## ZrIn$_2$Al in #139
PET-OMat-S (machine-learned potential) results
volume: 21 Å³ per atom

## NiO$_2$ (nickel dioxide) in #186
optPBE-vdW results
volume: 10 Å³ per atom

## MgCdSc3Ag in I4/mmm
DFT-HSE06 results
volume: 22 Å³ per atom

## AgAlO$_2$ (silver aluminate) in #194
DFT-HSE06 results
volume: 11 Å³ per atom
measured: volume = 11.09 Å³/atom (diffraction)